Calculated properties

Within r²SCAN, Ra2CaPtO6 (#225) is found to have an unsigned on-site spin magnetic moment (Pt, w/ SOC) of 0.54 μ_B, an unsigned on-site spin magnetic moment (O, w/ SOC) of 0.16 μ_B and a spin contribution to the total magnetic moment with SOC of 1.82 μB per formula unit.
Within r²SCAN, Y2Al3Si2 (#12) is found to have an average volume per atom of 19.0 Å³ per atom. In experiments on it, the volume is 19.11 Å³/atom (293 K, diffraction).